Simulation summary

With G₀W₀@r2SCAN, we obtain for SiO₂ (silicon dioxide) (space group Cmc2₁, no. 36) (start: r²SCAN) a lowest direct r2SCAN+G0W0 bandgap of 9.90 eV and a lowest direct bandgap relative to the fundamental bandgap (one-shot GW from r2SCAN) of 0.02 eV. When SiO2 (P42/mnm) is measured, the optical gap is 8.75 eV (single crystal, 290 K, optical absorption threshold).

Calculations on Cs2OsO4Cl2 (space group R3m) (start: r²SCAN) with G₀W₀@r2SCAN yield a lowest direct r2SCAN+G0W0 bandgap of 4.61 eV and a lowest direct bandgap relative to the fundamental bandgap (one-shot GW from r2SCAN) of 0.00 eV.

With G₀W₀@r2SCAN, we obtain for RuAsTe (space group P2₁/c, no. 14) (start: r²SCAN) a lowest direct r2SCAN+G0W0 bandgap of 1.61 eV and a lowest direct bandgap relative to the fundamental bandgap (one-shot GW from r2SCAN) of 0.24 eV.

Calculations on Ba₂NCl (space group R-3m, no. 166) with G₀W₀@r2SCAN yield a lowest direct r2SCAN+G0W0 bandgap of 2.18 eV and a lowest direct bandgap relative to the fundamental bandgap (one-shot GW from r2SCAN) of 0.00 eV.